formula	space group	system	method	remark	calculated band-gap energy [eV]	experiment
Ba₃SrNb₂O₉	P-3m1	(0001) plane strained biaxially by +2.4%	HSE06	-	4.21	-
NiAs-type IrSn	P6₃/mmc	-	HSE06	-	0.00	-
Ti₄Rh	R-3m	-	r²SCAN	-	0.00	-
AlCu	P6/mmm	uniaxial strain ε = +1.2% along [1-100]	PBEsol	-	0.00	unstrained AlCu (C2/m): band gap 0 eV (metallic, no gap)
Zr₃CoNi₂Ga₃	P-62m	-	PBEsol	-	0.00	-
Ir₂InPb	P4/mmm	-	HSE06	-	0.00	-
CaTl₂SiSe₄	I-42m	-	AM05	-	0.97	-
Sr₂TaNbO₇	Cm	-	LDA	-	4.14	-
Sn₄TiS₄Se₆	P3m1	-	optB86b-vdW	-	0.33	-
SrCaZnAs₂	Cmc2₁	+1.6% equibiaxial strain in (100), other strain components zero	r²SCAN	-	1.05	-
BaSrTe2	P4/mmm	+2% uniaxial strain along [001]	M06	-	3.03	-
HfIrGa	F-43m	keeping the HfIrSn lattice	r²SCAN	-	0.00	-
CuCrO2	Cmcm	+1.5% uniaxial strain along [100]	PBEsol	-	1.12	unstrained CuCrO2 (R-3m): band gap 3.2 eV
PbZn₃SSe₃	Pmm2	keeping the PbCd₃SSe₃ lattice	DD-PBE0	-	1.45	-
β-Y₂Si₂O₇	C2/m	(001) plane strained biaxially by +2%	r²SCAN	-	5.18	-
Li₂Ga	Cmcm	uniaxial strain ε = -1% along [010]	HSE06	-	0.00	-
GeSiC2	P-4m2	+2% biaxial strain in the (001) plane	GFN1-xTB (tight binding)	-	2.34	-
SrAl₂C₂	P-3m1	(0001) plane strained biaxially by +1.6%	LDA (VWN)+SOC	-	0.38	-
CuNiCrS₄	I222	-	r²SCAN+rVV10	-	0.00	-
ZrNb₂ReS₈	P3m1	(0001) plane strained biaxially by +0.8%	HISS	-	0.00	-
chalcopyrite MgSnAs₂	-	-	MS1	-	0.88	-
Pb₅SSe₄	R3m	keeping the Hg₅SSe₄ lattice	SCAN	-	0.25	-
BaMg2SbBi	P3m1	-	LDA	-	0.69	-
ZrSn₂Se₆	C2/m	-	HISS	-	0.98	-
Mg₂CdO₃	P-3m1	-	DSH	-	4.91	-
HfZrGe2O8	Cm	-	HSE03	-	5.25	-
ilmenite-type NaMnCl₃	-	(11-20) plane strained biaxially by -3%	PBEsol+DMFT	-	5.48	-
GeSe₂O₆	P2₁/c	-	optPBE-vdW	-	3.72	band gap 5.27 eV (powder, optical diffuse reflectance)
Mg3TaN3	Cmcm	-	HSE06	doubtful: the gap is so narrow that the bands may be crossed or inverted	0.13	-
LaRuNAs	P4/nmm	-	HSE06	-	0.00	-
CuTl₃Sb₂Te₂	P-4m2	-	PBEsol	-	0.00	-
rhombohedral BiFeO₃	R3c	-1.5% [0001] uniaxial strain, lateral dimensions fixed	HSE06	-	3.45	-